Computed values

Within SG4, Mg3Au2Y3 (space group P-62m) is found to have a mean atomic volume of 24.2 Å3/atom.
Within hybrid DFT (HSE06), BeMgSi2As4 (space group I-4) (-3% biaxial strain in the (001) plane, other dimensions held) (remark: doubtful) is found to have an average electron effective mass of 0.33 m_0.
Within LDA (VWN), K2NaSbO4 (space group I-4) is found to have a calculated minimum direct band gap of 2.652 eV.
Within DFT (LDA), ScLuTe2 (space group P-3m1) is found to have a mean density of states in a window of roughly ±0.4 eV centred on E_F of 0.535 states/eV per atom.
Pb5Ge2Sn3 (space group Imm2) was studied in N12, where its mean atomic volume equals 36.4 Å3/atom.
NiIr (space group I41/amd) was studied in DFT-PBEsol, where its mean density of states in a window of roughly ±0.2 eV centred on E_F equals 1.081 states/eV per atom, its mean Fermi speed equals 3.504 10⁵ m/s, its G_H equals 149.6 GPa, its Young's modulus (Voigt–Reuss–Hill average) equals 387.5 GPa, its stiffness matrix element C11 equals 433.9 GPa and its stiffness matrix element C12 equals 259.0 GPa.
1T-TiTe2 (space group P-3m1) was studied in DFT (LDA), where its E_f equals -0.74 eV atom⁻¹. In the lab, it shows a formation enthalpy of -50.9 kcal/mol.
AlSe2 (space group P-1) was studied in rev-vdW-DF2, where its G_H equals 12.43 GPa, its Young's modulus (Voigt–Reuss–Hill average) equals 31.23 GPa and its ν_H equals 0.256.
MoFe2Pt3 (space group P4/mmm) (-0.8% biaxial strain in the (001) plane) was studied in DFT-PBEsol, where its a equals 2.680 Å, its c-axis length equals 11.53 Å, its volumetric mass density equals 15.90 g/cm3, its mean nearest-neighbour (NN) spacing equals 2.665 Å, its smallest first-neighbour distance of iron equals 2.651 Å and its longest Fe bond length in the first coordination shell equals 2.686 Å.
GaInS3 (space group P61) (+1% biaxial strain in the (0001) plane) was studied in DFT (r2SCAN), where its mean atomic volume equals 24.2 Å3/atom.
Within DFT-PBEsol, Pd5YSe (space group P4/mmm) (+1.5% uniaxial strain along [001]) is found to have a mean atomic volume of 16.8 Å3/atom.
SrSiV2O8 (space group P-3m1) was studied in PET-MAD-S 1.6+D3(BJ) (machine-learned potential), where its G_H equals 44.23 GPa, its Young's modulus (Voigt–Reuss–Hill average) equals 114.5 GPa, its ν_H equals 0.294, its v_L (polycrystal) equals 6.473 km/s, its v_t (polycrystal) equals 3.493 km/s and its θ_D from elastic constants equals 491.3 K.
Within DFT-PBEsol, Ga2ZnCu2S5 (space group Cm) is found to have a volumetric mass density of 4.420 g/cm3, a mean nearest-neighbour (NN) spacing of 2.265 Å, an a of 19.40 Å, a b lattice parameter of 3.732 Å, a c-axis length of 5.311 Å and an angle between the a and c axes of the conventional cell of 105.8 degrees.
SnLa4AsTe2 (space group P2/m) was studied in MACE-MPA-0 (machine-learned potential), where its E_f equals -1.44 eV atom⁻¹.
BiGdSO2 (space group Cm) was studied in DFT-PBEsol, where its magnetization M equals 1.40 μB/atom.
YBa4SbO8 (space group Cmmm) was studied in DFT (LDA), where its mean atomic volume equals 16.4 Å3/atom.
Within DFT (r2SCAN), Hf3ZrSi3Ge (space group Pm) is found to have a mean atomic volume of 17.3 Å3/atom.
2H-WSe2 (space group P63/mmc) (+2.25% shear strain between [1-100] and [11-20]) was studied in DD-RSH-CAM, where its calculated VBM–CBM gap equals 1.48 eV. In experiments on unstrained WSe2 (2H, P63/mmc), the band gap is 1.2 eV.
RuKO3 (space group P21/m) was studied in SevenNet-0 (machine-learned potential), where its mean atomic volume equals 14.9 Å3/atom.
Cd3Hg2S4Te (space group R3m) (+2.25% biaxial strain in the (10-10) plane, other dimensions held) was studied in Stillinger-Weber (force field), where its energy difference ΔE with respect to the unstrained lattice equals 11.06 meV per atom and its average in-plane normal stress (+ tensile, − compressive) equals 2.851 GPa.
CeTeF (space group P4/nmm) was studied in SevenNet-l3i5 (machine-learned potential), where its mean atomic volume equals 22.8 Å3/atom.
Within DFT-PBEsol, Sn4GeTe5 (space group I4/mmm) is found to have a mean atomic volume of 30.1 Å3/atom.
CuAl2-type iron digermanide was studied in DFT-PBEsol, where its mean density of states in a window of roughly ±0.2 eV centred on E_F equals 0.501 states/eV per atom, its degree of spin polarisation around E_F equals -26.52 % and its largest local spin magnetic moment μ_spin equals 1.164 μ_B. Measurements on it find an ordered moment of 1.2 μB (tetragonal Al2Cu type, for Fe).
IrCo3Na4Te8 (space group R-3m) was studied in r2SCAN+rVV10, where its E_f equals -0.28 eV atom⁻¹.
Within DFT (r2SCAN), C15 Co2Zr (space group Fd-3m) (+1% biaxial strain in the (001) plane) is found to have a mean density of states in a window of roughly ±0.2 eV centred on E_F of 1.232 states/eV per atom, an energy difference ΔE with respect to the unstrained lattice of 2.619 meV per atom and an average in-plane normal stress (+ tensile, − compressive) of 3.005 GPa.
CsAuS2 (space group Cmcm) was studied in DD-r2SCANH, where its calculated minimum direct band gap equals 3.243 eV.
1T-titanium(IV) selenide (space group P-3m1) (+0.75% uniaxial strain along [11-20]) was studied in r2SCAN+D3(BJ), where its average transverse strain equals -0.181 %.
Ti2GaC MAX phase (space group P63/mmc) (-1.5% biaxial strain in the (11-20) plane) was studied in DFT-PBEsol, where its mean atomic volume equals 13.1 Å3/atom.
Within DFT (r2SCAN), Co3Ni3Sn2 (space group R3m) is found to have an E_f of 0.02 eV atom⁻¹.
Within PET-MAD-S 1.6 (machine-learned potential), Ag2O (argentous oxide) (space group R-3m) (+2.4% biaxial strain in the (0001) plane) is found to have an energy difference ΔE with respect to the unstrained lattice of 4.181 meV per atom and an average in-plane normal stress (+ tensile, − compressive) of 1.856 GPa.
Within DFT-PBEsol, NiPtScGe2 (space group I-4m2) is found to have a mean density of states in a window of roughly ±0.2 eV centred on E_F of 0.771 states/eV per atom.
Within rVV10, CAuClSe (space group Cmcm) (-1.5% biaxial strain in the (010) plane) (remark: doubtful) is found to have an average electron effective mass of 1.00 m_0.